- rhombohedral Er4Ba3O9 in R3, #146: DFT-HSE06 (remark: 4f levels left out) calculated smallest valence-to-conduction band separation at the same k-point 5.16 eV
- orthorhombic lithium metaborate in Pca21, #29: DFT-HSE06 calculated smallest valence-to-conduction band separation at the same k-point 10.24 eV, density 2.90 g cm⁻³, energy above the lowest-energy combination of other phases -19 meV atom⁻¹ [measured: LiBO2 (P21/c): optical gap = 7.56 eV (vacuum-UV transmission cutoff); LiBO2 (phase not stated): density = 2.18 g/cm³ (298 K, monoclinic)]
- RbLu2ScO5 in P-6m2: DFT-HSE06 calculated smallest valence-to-conduction band separation at the same k-point 4.96 eV
- cubic WIn2O4 in Fd-3m, #227: DFT-PBE calculated smallest valence-to-conduction band separation at the same k-point 0.94 eV
- LiNiFe4O8 in R3m: r2SCAN+U calculated smallest valence-to-conduction band separation at the same k-point 0.95 eV
- YCuS2 in Pnma: DFT-HSE06 calculated smallest valence-to-conduction band separation at the same k-point 2.73 eV
- rhombohedral NaSbTe2 in R-3m, #166: DFT-HSE06 calculated smallest valence-to-conduction band separation at the same k-point 1.44 eV [measured: NaSbTe2 (alloy, Fm-3m): band gap = 0.47 eV]
- Na2CdSiS4 in I-4: HSEsol calculated smallest valence-to-conduction band separation at the same k-point 4.05 eV, density 2.76 g cm⁻³, energy above the lowest-energy combination of other phases 18 meV atom⁻¹
- orthorhombic CrCdGdS4 in Imma, #74: DFT-PBE calculated smallest valence-to-conduction band separation at the same k-point 0.69 eV
- BS in P-3m1: DFT-HSE06 calculated smallest valence-to-conduction band separation at the same k-point 4.49 eV, density 2.20 g cm⁻³
- tetragonal HfTlCsO3 in P4/nmm, #129: DFT-HSE06 calculated smallest valence-to-conduction band separation at the same k-point 3.71 eV, density 7.52 g cm⁻³
- LiCuMnS2 in Fdd2: DFT-r2SCAN calculated smallest valence-to-conduction band separation at the same k-point 2.22 eV
- rhombohedral TcAg2I6 in R-3, #148: r2SCAN+rVV10 calculated smallest valence-to-conduction band separation at the same k-point 0.83 eV
- Na2CoO3 in Fddd: r2SCAN+U calculated smallest valence-to-conduction band separation at the same k-point 1.46 eV
- CaMgCoH5 in P4/nmm: DFT-HSE06 calculated smallest valence-to-conduction band separation at the same k-point 1.94 eV
- orthorhombic PbAg2BaSe4 in I222, #23: DFT-HSE06 calculated smallest valence-to-conduction band separation at the same k-point 0.17 eV